* zirconium monoarsenide (Fm-3m, no. 225): DFT-r2SCAN V/N 20.3 Å3/atom [measured: ZrAs (P63/mmc): volume = 20.16 Å³/atom (diffraction)]
* Ti2TaIn2C2 (R-3m): DFT-PBEsol density 8.47 g cm⁻³, E_compound − E_competing phases -4 meV atom⁻¹, electronic DOS g(EF) 0.36 per eV per atom